Calculated properties

formula; symmetry; method; cell volume per atom [Å^3/atom]; lab value
MoCoB; Pnma; r2SCAN; 10.1; volume = 10.39 Å³/atom (diffraction)
Rb4Mg3Hg3Te8; I222; r2SCAN+rVV10; 35.7; -
KLiTlFeF6; F-43m; r2SCAN; 13.4; -
MgGa12O19; R-3; r2SCAN; 10.4; -
Na2TlW2Mo2O12; P-4m2; r2SCAN; 12.3; -
InGaAl2Bi3As; Cm; r2SCAN; 31.0; -
MoZn7; Fm-3m; r2SCAN; 14.3; -
LaYScAlO6; P21; HSE06; 11.6; -